Simulation summary

Q: What does LDA+U give for Al2ZnSe2S2 (P2, #3)?
A: The cell volume per atom is 20.9 Å³ per atom.

Q: What does DFT-HSE06 give for Hg2SrGe2 (I4/mmm, #139) (on the lattice of SrHg2In2) (remark: without LO-TO splitting)?
A: The highest-frequency Γ mode without LO–TO splitting is 115 cm^-1.

When MnTe (P63/mmc) is measured, the volume is 25.20 Å³/atom (diffraction).
Q: What does PET-OMat-S (machine-learned potential) give for MnTe (F-43m)?
A: The cell volume per atom is 32.5 Å³ per atom.

Task: estimate the PET-OMat-S+D3(BJ) (machine-learned potential) result for PbK2Se2O8 (R-3m, #166).
Answer: cell volume per atom 15.6 Å³ per atom